First-principles data

SevenNet-0 (machine-learned potential) gives CuScCr<sub>2</sub>Se<sub>6</sub> (R3) (remark: without LO-TO splitting) a highest phonon wavenumber at q = 0 (without LO–TO splitting) of 230 cm-1.
r2SCAN+rVV10 gives nickel dibromide (NiBr<sub>2</sub>) (R-3m) (remark: without LO-TO splitting) a highest phonon wavenumber at q = 0 (without LO–TO splitting) of 223 cm-1.
vdW-DF-cx predicts that MgHgSe2 (P3m1) (remark: without LO-TO splitting) has a highest phonon wavenumber at q = 0 (without LO–TO splitting) of 271 cm-1.
PBE predicts that lithium fluoride (LiF) (remark: without LO-TO splitting) has a highest phonon wavenumber at q = 0 (without LO–TO splitting) of 272 cm-1. In experiments on it, the highest zone-centre phonon is 305.2 cm⁻¹.
PET-MAD-S 1.6 (machine-learned potential) gives a sheet of ScTeCl (remark: without LO-TO splitting) a highest phonon wavenumber at q = 0 (without LO–TO splitting) of 300 cm-1.
PET-OMAD-S (machine-learned potential) gives SnCd<sub>6</sub>SeTe<sub>6</sub> (Cm) (remark: doubtful; without LO-TO splitting) a highest phonon wavenumber at q = 0 (without LO–TO splitting) of 143 cm-1.
CHGNet 0.3.0 (machine-learned potential) predicts that a sheet of ordered MoS<sub>0.5</sub>Se<sub>1.5</sub> (under an in-plane biaxial strain of +2.25%) (remark: without LO-TO splitting) has a highest phonon wavenumber at q = 0 (without LO–TO splitting) of 341 cm-1.
PET-OMat-S (machine-learned potential) predicts that a sheet of GaSbSeTe2 (remark: without LO-TO splitting) has a highest phonon wavenumber at q = 0 (without LO–TO splitting) of 197 cm-1.